Simulation summary

Task: estimate the PBE result for Pt2GeSi (Pmma) (+1.5% biaxial strain in the (001) plane).
Answer: mean atomic volume 16 Å³ per atom

Task: estimate the r²SCAN+SOC result for BaCaTi2O6 (Fm-3m) (+1.5% biaxial strain in the (111) plane).
Answer: mean atomic volume 12 Å³ per atom

Q: What does PBE give for InSe (I4/mcm)?
A: The mean atomic volume is 29 Å³ per atom.

Task: estimate the PBE result for rocksalt hafnium monocarbide (Fm3̄m, #225).
Answer: mean atomic volume 13 Å³ per atom

Task: estimate the MACE-MPA-0 (machine-learned potential) result for CaTaFe₄ (F4̄3m, #216).
Answer: mean atomic volume 15 Å³ per atom

In the lab, TaN (P63/mmc) shows a volume of 9.89 Å³/atom (diffraction).
Task: estimate the AM05 result for TaN (P63/mmc).
Answer: mean atomic volume 11 Å³ per atom

Task: estimate the vdW-DF-cx result for SnGeO₂ (Cmc2₁, #36).
Answer: mean atomic volume 16 Å³ per atom

Q: What does PBE give for Pt₃Mg₃Sn₂ (Pmm2, #25)?
A: The mean atomic volume is 18 Å³ per atom.

Q: What does MACE-MPA-0 (machine-learned potential) give for FeCoNi₆ (P4/mmm, #123)?
A: The mean atomic volume is 11 Å³ per atom.

Q: What does GFN1-xTB (tight binding) give for PdNi7Si4 (P-3m1) (at 5 GPa)?
A: The mean atomic volume is 12 Å³ per atom.

In experiments on RuS2 (Pa-3), the volume is 14.72 Å³/atom (diffraction).
Q: What does PBE+D3(BJ) give for laurite (ruthenium disulphide)?
A: The mean atomic volume is 15 Å³ per atom.

Q: What does PET-OMat-S (machine-learned potential) give for Hf₂ZrTi₂N₅ (Cm, #8) (under biaxial strain of -2.4% in the (010) plane)?
A: The mean atomic volume is 11 Å³ per atom.

As measured, InI3O9 (P63) has a volume of 15.97 Å³/atom (293 K, diffraction).
Task: estimate the PBEsol result for alpha-InI₃O₉.
Answer: mean atomic volume 16 Å³ per atom

Q: What does r²SCAN give for PbCd₃Te₄ (R3m, #160)?
A: The mean atomic volume is 38 Å³ per atom.

Task: estimate the r²SCAN result for ZrWSi₂ (Pmmm, #47).
Answer: mean atomic volume 16 Å³ per atom

Task: estimate the PET-OMAD-S (machine-learned potential) result for MgCdSe₂ (R3m, #160).
Answer: mean atomic volume 27 Å³ per atom

Task: estimate the MACE-MPA-0 (machine-learned potential) result for Ti2CuAl3 (Cm).
Answer: mean atomic volume 15 Å³ per atom

Q: What does LDA give for TaVSe2 (R-3m) (remark: doubtful)?
A: The mean atomic volume is 16 Å³ per atom.

Task: estimate the r²SCAN result for TaSi3C2Ge2 (Pm).
Answer: mean atomic volume 16 Å³ per atom

Q: What does PET-MAD-S 1.6 (machine-learned potential) give for HfTaW₂Si₄ (Pmmm, #47)?
A: The mean atomic volume is 16 Å³ per atom.

Q: What does rev-vdW-DF2 give for SiGe₅ (I4̄m2, #119)?
A: The mean atomic volume is 23 Å³ per atom.

Task: estimate the SevenNet-l3i5 (machine-learned potential) result for Co₃Pd₅Ni₂ (P3m1, #156) (under uniaxial strain of +3% in the [112̄0] direction).
Answer: mean atomic volume 14 Å³ per atom

Q: What does PET-OMAD-S (machine-learned potential) give for In2Al5 (R-3m) (-1.2% uniaxial strain along [11-20])?
A: The mean atomic volume is 19 Å³ per atom.

Q: What does optB86b-vdW give for CoPtPdNi (Pmmm, #47)?
A: The mean atomic volume is 13 Å³ per atom.